First-principles data

## trigonal CrMnTiO6 (space group P312), +1.2% shear deformation between [0001] and [1-100]
PBEsol+DMFT results
remark: not the ground state
largest long-lived d-shell local moment in the paramagnetic state: 2.864 μ_B
maximum instantaneous local moment of a d shell: 3.079 μ_B

## orthorhombic MgAsP (space group C222), +2.25% shear deformation between [001] and [010]
HSE06 hybrid DFT results
onset energy of strong light absorption (abs. coeff. 10/μm): 2.808 eV
R(589 nm): 28.33 %
RI at 589 nm: 3.273
imaginary part of the refractive index at 589 nm: 0.087
RI at 193 nm: 1.946
imaginary part of the refractive index at 193 nm: 2.342

## monoclinic SnCd2O4 (space group C2/m)
MACE-MPA-0 (machine-learned potential) results
remark: without LO-TO splitting
ω_max(Γ): 610 1/cm

## rhombohedral TiTaCa2O6 (space group R3)
MACE-MPA-0 (machine-learned potential) results
lowest Γ-point phonon frequency excluding acoustic modes (imaginary reported as negative): 124.5 1/cm

## monoclinic PdNi2Co3FeMn (space group C2/c)
PET-OMat-S (machine-learned potential) results
volume: 11.8 Å³ per atom

## tetragonal Ga2Nb3 (space group P4/mbm)
PET-OMAD-S (machine-learned potential) results
formation energy from the elements: -0.39 eV/atom

## orthorhombic InAl2B2BiSb4 (space group Imm2), +0.75% shear deformation between [001] and [100]
DFT (PBEsol) results
density of states within about 0.2 eV of the Fermi energy: 0.129 states/eV per atom
strain-induced change in total energy: 0.173 meV/atom
shearing stress (τ): 0.296 GPa

## cubic Ba4SO3 (space group P-43m)
MACE-MPA-0 (machine-learned potential) results
volume: 30.3 Å³ per atom

## tetragonal CuRbSi2 (space group P42/mmc)
HSE06 hybrid DFT results
remark: doubtful: two programs disagree under PBEsol
volume: 45.2 Å³ per atom

## Al7As4Sb3 (space group R3)
DD-RSH-CAM results
calculated smallest valence-to-conduction band gap at the same k-point: 2.417 eV

## RbPrSe2 (space group R-3m), at 1 GPa
mBEEF results
remark: doubtful
density of states within about 0.2 eV of the Fermi energy: 0.837 states/eV per atom

## Ta2VO6 (space group P42/mnm), +2% biaxial strain in the (001) plane
EV93 results
remark: not the ground state
max. atomic spin moment ms: 2.439 μ_B
median optical excitation energy: 2.348 eV

## MoP2 (space group Pa-3)
r2SCAN meta-GGA results
calculated energy gap: 0.00 eV
observed: MoP2 (orthorhombic Cmc21): band gap 0 eV (metallic, no gap)

## monoclinic AlGaO3 (space group P2/m)
DFT (PBEsol) results
cell parameter a: 4.727 Å
unit cell dimension b: 3.060 Å
length of lattice vector c: 9.881 Å
density: 3.362 g/cm^3
mean NN distance: 1.750 Å
∠(a, c) of the conventional cell: 90.56 °

## Ti10B5CSi4 (space group Pm), +1% uniaxial strain along [100]
vdW-DF-C09 results
calculated energy gap: 0.00 eV

## trigonal TiMn2Ag2Se6 (space group P-31m)
PBEsol+DMFT results
largest long-lived d-shell local moment in the paramagnetic state: 3.802 μ_B
maximum instantaneous local moment of a d shell: 3.944 μ_B

## orthorhombic IrSr2CdO5 (space group Immm)
DFT (PBEsol) results
volume: 14.4 Å³ per atom

## TaNb2MoS8 (space group Pmm2), +0.5% uniaxial strain along [100]
HSE06+D3(BJ) results
calculated energy gap: 0.00 eV

## C10H8BF2N2 (space group P-1)
rVV10 results
Hill shear modulus: 4.44 GPa
polycrystalline Young's modulus (Hill): 12.15 GPa
νH: 0.368

## WMn2GaB4 (space group Pmmm)
DFT-LDA results
density of states within about 0.2 eV of the Fermi energy: 0.490 states/eV per atom
spin polarization near EF: 22.15 %
max. atomic spin moment ms: 0.895 μ_B
magnetocrystalline anisotropy energy (positive for an easy axis): 0.010 meV/atom
volumetric magnetocrystalline anisotropy Kmc (positive for easy axis, negative for easy plane): 0.176 MJ/m³
orbital contribution to the magnetic moment of the most magnetic element: 0.002 μ_B

## C20H24N4O10 (space group P-1), at 1.5 GPa
HSE06+D3 results
d_max from H to its first coordination shell: 1.092 Å
ΔV/V0: -7.981 %

## In3VO7 (space group R3m), -2% biaxial strain in the (0001) plane
PET-MAD-S 1.6+D3(BJ) (machine-learned potential) results
volume: 14.3 Å³ per atom

## B2 RuV, at a pressure of 12 GPa
HSE06 hybrid DFT results
density of states within about 0.2 eV of the Fermi energy: 1.127 states/eV per atom
average Fermi velocity: 4.156 10⁵ m/s

## rhombohedral GaIr3Mg2 (space group R-3m)
optB88-vdW+SOC results
density of states within about 0.2 eV of the Fermi energy: 0.859 states/eV per atom